First-principles data

SiGe (space group P4₃22), [001] axis strained uniaxially by +2.4% / HSEsol / calculated minimum vertical band gap: 0.922 eV
SrSi2-type BaSi₂, [001] axis strained uniaxially by +0.5% / HSE06 / calculated minimum vertical band gap: 0.367 eV / strain energy: 0.144 meV per atom / applied uniaxial stress (σ > 0 for tension): 0.365 GPa [lab value: BaSi2 (Pnma): smallest direct gap = 1.39 eV (film, 500 nm, 295 K, direct absorption edge from photocurrent spectrum)]